optB86b-vdW gives CeZnGe (P63/mmc) a volume of 21.4 Å³/atom.
PBEsol predicts that Y3PtCd2 (P-3m1) has a volume of 23.1 Å³/atom.
HSE06 gives LiAg2TaSe4 (C2) a computed band gap of 0.00 eV.
HSE06 gives ordered In0.25Sc0.25Al0.5N (P3m1) a computed minimum direct band gap of 2.703 eV.
PBEsol gives TiFeNiZn (F-43m) (constrained to the TiFeNiAl lattice) an average distance from each atom to its closest neighbor of 2.504 Å and an avg. NN distance at the Zn site (8 neighbors) of 2.504 Å.
PBEsol predicts that Mn6CN2 (P-31m) (at 5 GPa) has an a of 4.696 Å, a unit-cell parameter c of 4.319 Å, a theoretical density of 7.441 g cm⁻³, an average distance from each atom to its closest neighbor of 1.902 Å, a minimum first-shell coordination distance d_min of Mn of 1.900 Å and a longest Mn bond length in the first coordination shell of 1.918 Å.
mBEEF predicts that In2Al2NAs3 (Pmm2) has a computed band gap of 0.00 eV.
SevenNet-0 (machine-learned potential) predicts that Ta4RuCo7 (P2/m) has a ΔHf of -0.24 eV per atom.
LDA gives L10 CoPt (P4/mmm) a magnetic moment per atom of 1.02 μB per atom. As measured, it has a net moment of 1.2 μB/atom.
PET-OMAD-S (machine-learned potential) gives IrCuAl (Imma) a ΔHf of -0.20 eV per atom.
r2SCAN+D3(BJ) predicts that ordered ReS1.5Se0.5 (R3m) has a theoretical density of 8.079 g cm⁻³, an average distance from each atom to its closest neighbor of 2.402 Å, an a of 3.305 Å, a unit-cell parameter c of 71.40 Å and an avg. NN distance at the Re site (6 neighbors) of 2.413 Å.
HSE06+D3 gives C7H5P (Pc) (at 1 GPa) a computed band gap of 3.49 eV.
PBEsol predicts that Ta3Cu5 (P4/mmm) (+1.6% biaxial strain in the (001) plane) (remark: doubtful) has an energy difference ΔE with respect to the unstrained lattice of 4.073 meV per atom.
r2SCANh gives Pt4TiSSe9 (P3m1) a computed minimum direct band gap of 0.285 eV.
r2SCAN predicts that ordered Sn0.2Si0.8 (I-4m2) (-1% (001) biaxial strain) has a volume of 22.4 Å³/atom.
MACE-MPA-0 (machine-learned potential) predicts that SbGaO2Se (P4mm) (-0.75% (001) biaxial strain) has a volume of 16.9 Å³/atom.
HSE06 predicts that PdPt3Se8 (R-3) (+2.4% (0001) biaxial strain) has a computed band gap of 0.00 eV.
HSE06 gives Cs2CaZn2S4 (C2/m) (+2% [010] uniaxial strain, lateral dimensions fixed) a computed minimum direct band gap of 3.564 eV, a reciprocal of the direction-averaged inverse hole effective mass of 0.981 m₀, an energy difference ΔE with respect to the unstrained lattice of 2.172 meV per atom and a σ_uniaxial (tensile > 0) of 1.259 GPa.
r2SCAN+D3(BJ) predicts that AlSCl (R3m) has a volume of 22.9 Å³/atom.
r2SCAN predicts that AlIn2GaN4 (I-4) has a median optical transition energy of 6.780 eV.
HSE06 predicts that ZnAl3AsTe4 (P1) has a computed band gap of 2.40 eV.
r2SCAN+rVV10 predicts that ordered SnSe0.5Te0.5 (Pmn21) has a volume of 29.8 Å³/atom.
LDA predicts that wurtzite MnTe (+2% (10-10) biaxial strain) (remark: not the ground state) has a magnetic moment per atom of 2.45 μB per atom.
r2SCAN+SOC gives Ti2RuNiBi2 (I-42d) (+0.8% biaxial strain in the (001) plane) a conduction-band effective mass of 0.98 m₀.
LAK predicts that In6GaSb7 (R3) has a computed minimum direct band gap of 0.309 eV.
HSE06+D3 gives CCl3F3Ge (C2/m) (constrained to the CCl3F3Si lattice) a computed band gap of 6.41 eV.
r2SCAN+D3(BJ) predicts that C2H4P4 (Cc) has a reciprocal of the direction-averaged inverse hole effective mass of 1.192 m₀.
optB86b-vdW gives NbSTe (Cm) (at 6 GPa) a computed band gap of 0.00 eV.
rev-vdW-DF2 predicts that Sn2HfF8 (C2/m) ((001) biaxial strain, ε∥ = +1.5%, ε⊥ = 0) has an average distance from each atom to its closest neighbor of 2.070 Å, a minimum first-shell coordination distance d_min of Hf of 1.999 Å and a longest Hf bond length in the first coordination shell of 2.018 Å.
PET-OMat-S (machine-learned potential) gives Mn2B2Ga (Cmmm) a bulk modulus of 181 GPa.
LDA predicts that VIr (Pm-3m) (remark: doubtful) has a ΔHf of -0.18 eV per atom.
PET-OMAD-S (machine-learned potential) predicts that Ta2WN3 (P3) ((0001) biaxial strain, ε∥ = -4.5%, ε⊥ = 0) has an energy difference ΔE with respect to the unstrained lattice of 116.2 meV per atom and an average in-plane stress (σxx + σyy)/2 (tensile > 0) of -41.52 GPa.